Computed values

rVV10 gives C1 S2 (P4_2/mnm) (at 1 GPa) a calculated bandgap of 2.29 eV. PBEsol predicts that Co1 La1 Sn6 (P4/mmm) has an electronic DOS in a window of about ±0.2 eV centered on the Fermi energy of 0.800 states/eV per atom. PET-OMAD-S (machine-learned potential) gives Hg5 Mg1 Se5 Te1 (Pmm2) (remark: without LO-TO splitting) an ω_max(Γ) of 277 cm^-1. optPBE-vdW gives In5 Pd1 Y3 (P-62m) (+1.5% [1-100] uniaxial strain) an electronic DOS in a window of about ±0.2 eV centered on the Fermi energy of 0.347 states/eV per atom. PBEsol predicts that Au2 Co2 O6 Te1 (C2/m) has an atomic volume of 13.5 Å3/atom. PBEsol gives Br2 Li1 O4 Sb3 (Amm2) a min. optical phonon freq. at Γ (imag. as negative) of 67.01 cm^-1, an average high-frequency dielectric constant of 6.515 and a n_∞ (orientational average) of 2.553. PBEsol gives F6 Fe1 Nb1 (Fm-3m) (at 3 GPa) an atomic volume of 15.5 Å3/atom. In experiments on F6 Fe1 Nb1 (R-3) at ambient pressure, the volume is 14.85 Å³/atom (diffraction). LAK predicts that Ge3 Sn1 (Fm-3m) (remark: doubtful) has an average electron speed at the Fermi level of 11.21 10⁵ m/s. HSE06 predicts that Ba2 Bi3 Pd3 (Immm) has a calculated bandgap of 0.00 eV. PBEsol+SOC gives Dy1 Pb1 Pt1 (F-43m) (with the lattice vectors of DyAuPb) an electronic DOS in a window of about ±0.2 eV centered on the Fermi energy of 3.153 states/eV per atom, a highest spin moment of any atom of 4.597 Bohr magnetons and a largest absolute orbital contribution to an atom's magnetic moment of 3.244 Bohr magnetons. SCAN gives Al3 As4 In2 Sb1 (I-4m2) a calculated direct band gap of 0.976 eV. rVV10 gives Br2 Cr2 O1 S1 (Pmmn) (at 1.5 GPa) a highest spin moment of any atom of 2.675 Bohr magnetons. r2SCAN predicts that Cs2 Li2 O4 Rh1 (Immm) (+3% (001) biaxial strain) has an atomic volume of 16.9 Å3/atom. r2SCAN gives Cu2 Ga1 In1 S4 (I-42m) an E_f of -0.68 eV/atom. SCAN+rVV10 gives Co2Ag3Al3 (P4/mmm) a calculated bandgap of 0.00 eV. HISS gives C10H10Br2N2 (P-1) (at 1 GPa) a calculated bandgap of 2.43 eV.